Simulation summary

| Formula | Symmetry | System | Method | Remark | Result | experiment |
|---|---|---|---|---|---|---|
| Mg2AsI | #160 | - | PBE | - | ΔHf -0.7 eV atom⁻¹ | - |
| Co3Ni2Si10 | #12 | -1.2% biaxial strain in the (001) plane | PBE | - | V/N 13 A^3/atom | - |
| Lu2GaScO6 | P-6m2 | +4.5% uniaxial strain along [1-100] | mBJ | - | computed lowest direct bandgap 4.272 eV | - |
| NiZnInBi | #156 | +1% biaxial strain in the (0001) plane | PBEsol | - | a-axis lattice constant 4.319 angstrom; unit-cell edge length c 4.981 angstrom; theoretical density 9.242 g/cm³; average distance from each atom to its closest neighbor 2.565 angstrom; shortest Bi–X distance (X in the first shell) 2.714 angstrom; d_max from Bi to its first coordination shell 3.257 angstrom | - |
| Sr2ZrHfO6 | #38 | at 2 GPa | AM05 | doubtful: the result may have an error that comes from the set-up or the analysis | me* 0.59 m_0 | - |
| FeMnB2 | Amm2 | - | PBE | - | ΔHf -0.4 eV atom⁻¹ | - |
| TiWSi4 | #22 | - | PBE | doubtful: it includes the strain energy of another functional's geometry | ΔHf -0.4 eV atom⁻¹ | - |
| K2Mn4O7 | P-31m | - | PBE+U | - | ΔHf -1.9 eV atom⁻¹ | - |
| scheelite-type CaMoO4 | I41/a | - | PET-OMAD-S+D3(BJ) (machine-learned potential) | - | V/N 12 A^3/atom | volume 12.98 Å³/atom (diffraction) |
| ordered Si0.5Ge0.25Sn0.25 | #115 | +0.8% uniaxial strain along [110] | PBE | doubtful: the gap is so narrow that the bands may be crossed or inverted | computed lowest direct bandgap 0.127 eV | - |
| BiSbSe3 | Immm | - | r2SCAN | - | V/N 28 A^3/atom | - |
| HfSnS4 | #10 | +3% biaxial strain in the (100) plane | PBE+D3(BJ) | - | V/N 23 A^3/atom | - |
| yttrium orthoniobate | #115 | - | GW (G0W0@PBE) | - | computed energy band gap 2.9 eV | YNbO4 (monoclinic fergusonite, C2/c): band gap 4.55 eV (powder, UV-vis diffuse reflectance) |
| gold monoselenide | #194 | - | r2SCAN+rVV10 | doubtful: it includes the strain energy of another functional's geometry | energy per atom referenced to form 1 in space group C2/m 257.6 meV/atom | - |
| DyFe10Si2 | #71 | - | PBE | - | V/N 13 A^3/atom | - |
| BeGeCTe | #24 | on the lattice of BeSnCTe | PBEsol | doubtful | D(E) averaged from about 0.2 eV below to about 0.2 eV above EF 0.172 states/eV per atom | - |
| ordered PtS1.25Se0.75 | #8 | - | PBEsol | doubtful | me* 0.31 m_0 | - |
| Pt3Zn3Ge2 | #6 | - | PBEsol | - | D(E) averaged from about 0.2 eV below to about 0.2 eV above EF 0.321 states/eV per atom | - |
| ordered Ga0.5Al0.5As | #156 | +1% biaxial strain in the (0001) plane | SevenNet-0+D3(BJ) (machine-learned potential) | - | wavenumber of the lowest-lying optical phonon at the Brillouin zone centre (negative if imaginary) 73.22 1/cm | - |
| HfPtSe4 | #12 | -2.4% biaxial strain in the (100) plane | r2SCAN+D3(BJ) | - | a-axis lattice constant 13.60 angstrom; unit-cell edge length b 3.631 angstrom; unit-cell edge length c 6.048 angstrom; theoretical density 8.315 g/cm³; average distance from each atom to its closest neighbor 2.554 angstrom; shortest Pt–X distance (X in the first shell) 2.529 angstrom | - |
| NaInO2 | R-3m | +2% uniaxial strain along [11-20] | PBEsol | - | unit-cell edge length c 16.32 angstrom; theoretical density 5.604 g/cm³; average distance from each atom to its closest neighbor 2.253 angstrom; shortest In–X distance (X in the first shell) 2.197 angstrom; d_max from In to its first coordination shell 2.227 angstrom; mean transverse normal strain -0.502 % | unstrained NaInO2 (CsCl2I type, R-3m): a = 3.235, c = 16.35 Å |
| FeNi | Pm-3m | - | SCAN | - | D(E) averaged from about 0.2 eV below to about 0.2 eV above EF 1.270 states/eV per atom; mean magnitude of the group velocity on the Fermi surface 3.235 10⁵ m/s; spin polarisation in the vicinity of the Fermi level -77.71 %; maximum atom-resolved spin moment 3.095 μ_B | FeNi (alloy, Fm-3m): ordered moment 2.6 μB (for Fe, neutron diffuse scattering) |
| CdTeMoO6 | - | 2D slab, +1.5% biaxial strain in its plane | PBE | - | ionization energy 7.7 eV | - |
| Mn3Co2Ni7 | #10 | +1.6% biaxial strain in the (001) plane, other dimensions held | MEAM (force field) | - | elastic strain energy 7.126 meV/atom; ⟨σ∥⟩ (tension positive) 6.054 GPa | - |